Sr2ZrPbO6 (C2/m); DFT (PBE); volume: 14.6 Å³ per atom
ZnSnO2 (P4mm); PBE+D3(BJ); volume: 16.8 Å³ per atom
scandium aluminate (ScAlO3) (R3c, rhombohedral), under 2.5 GPa; PET-OMAD-S (machine-learned potential); volume: 9.6 Å³ per atom; vs experiment: ScAlO3 (Pnma) at ambient pressure: volume = 9.30 Å³/atom (293 K, diffraction)
ordered SnTe0.5S0.5 (P4/mmm, tetragonal); DFT (PBEsol); volume: 27.7 Å³ per atom
WMoRu6 (P-6m2), -2% biaxial strain in the (0001) plane; PET-OMat-S (machine-learned potential); volume: 13.9 Å³ per atom
ordered InP0.75As0.25 (Cm, monoclinic), +1% isotropic strain within the (001) plane; rSCAN; volume: 26.6 Å³ per atom
3R-MoSSe (R3m); PBE+D3(BJ); volume: 18.3 Å³ per atom
kesterite-type CZTS; DFT (PBE); volume: 20.7 Å³ per atom; vs experiment: volume = 20.02 Å³/atom (293 K, diffraction)
SbSc2BN4 (Cm, monoclinic), under 5 GPa; DFT (PBE); volume: 11.9 Å³ per atom
ordered Ga0.5Al1.5O3 (Cm, monoclinic), uniaxial [001] strain of -0.8%; SevenNet-l3i5 (machine-learned potential); volume: 10.0 Å³ per atom
ordered Ta0.25Nb0.75Se2 (P2/m, monoclinic); DFT (PBEsol); volume: 21.3 Å³ per atom
Al2InGa3Sb6 (P31m, trigonal), -1.2% isotropic strain within the (0001) plane; DFT (PBEsol); volume: 29.2 Å³ per atom
CdZn2Sc2O6 (R3m, rhombohedral); SevenNet-0 (machine-learned potential); volume: 13.3 Å³ per atom
Au2AgSn (Amm2, orthorhombic), uniaxial [001] strain of +4.5%; DFT (PBEsol); volume: 18.5 Å³ per atom
Li2AgHF2 (P-3m1, trigonal); PET-MAD-S 1.6 (machine-learned potential); volume: 10.1 Å³ per atom
rutile TiO2 (P42/mnm), at 4.5 GPa; SevenNet-l3i5 (machine-learned potential); volume: 10.5 Å³ per atom; vs experiment: TiO2 (P42/mnm) at ambient pressure: volume = 10.41 Å³/atom (diffraction)
BaAg2TiSe4 (I222, orthorhombic), -2% isotropic strain within the (010) plane; PET-MAD-S 1.6 (machine-learned potential); volume: 26.8 Å³ per atom
TaGeC2 (P3m1, trigonal), P3m1-type order, 12% pairs of dissimilar atoms; r2SCAN meta-GGA; volume: 13.0 Å³ per atom
LiLa2RuO6 (P21/c); MACE-MPA-0 (machine-learned potential) (remark: not the ground state); volume: 12.6 Å³ per atom; vs experiment: volume = 12.20 Å³/atom (diffraction)
ScPb2SbO6 (P4/mmm, tetragonal), +3.6% isotropic strain within the (100) plane; MACE-MPA-0 (machine-learned potential); volume: 14.5 Å³ per atom
tetragonal perovskite strontium stannate; rigid-ion Morse (force field); volume: 13.4 Å³ per atom; vs experiment: SrSnO3 (Pnma): volume = 13.07 Å³/atom (diffraction)
AlBN2 (P-4m2); DFT-LDA; volume: 7.9 Å³ per atom
L10 FeNi (P4/mmm), +2% biaxial strain in the (001) plane; EAM (force field); volume: 10.4 Å³ per atom; vs experiment: unstrained FeNi (P4/mmm): volume = 11.49 Å³/atom (diffraction)
Ga3Al4P7 (R3m, rhombohedral), R3m-type order, 14% pairs of dissimilar atoms; GFN1-xTB (tight binding); volume: 21.9 Å³ per atom
SnTiO4 (F-43m); MACE-MPA-0 (machine-learned potential); volume: 27.4 Å³ per atom
rock-salt KBr (Fm-3m); SevenNet-0+D3(BJ) (machine-learned potential); volume: 35.1 Å³ per atom; vs experiment: volume = 35.94 Å³/atom (diffraction)
CuGaS2 (P3m1), -1% biaxial strain in the (10-10) plane; PET-OMAD-S (machine-learned potential); volume: 18.3 Å³ per atom; vs experiment: unstrained CuGaS2 (I-42d): volume = 18.72 Å³/atom (diffraction)
cubic tungsten trioxide; DFT-LDA; volume: 13.3 Å³ per atom; vs experiment: WO3 (P21/c): volume = 13.22 Å³/atom (diffraction)
In4Ga3N6As (R3m); GFN1-xTB (tight binding); volume: 16.0 Å³ per atom
CsGeClI2 (P4/mmm); PET-MAD-S 1.6 (machine-learned potential); volume: 37.6 Å³ per atom
WMo3S8 (P-6m2), -1.5% uniaxial strain along [11-20]; PBE+D3(BJ); volume: 17.1 Å³ per atom
TiPt3Se8 (C2/m, monoclinic), +2.4% isotropic strain within the (100) plane; r2SCAN+D3(BJ); volume: 21.7 Å³ per atom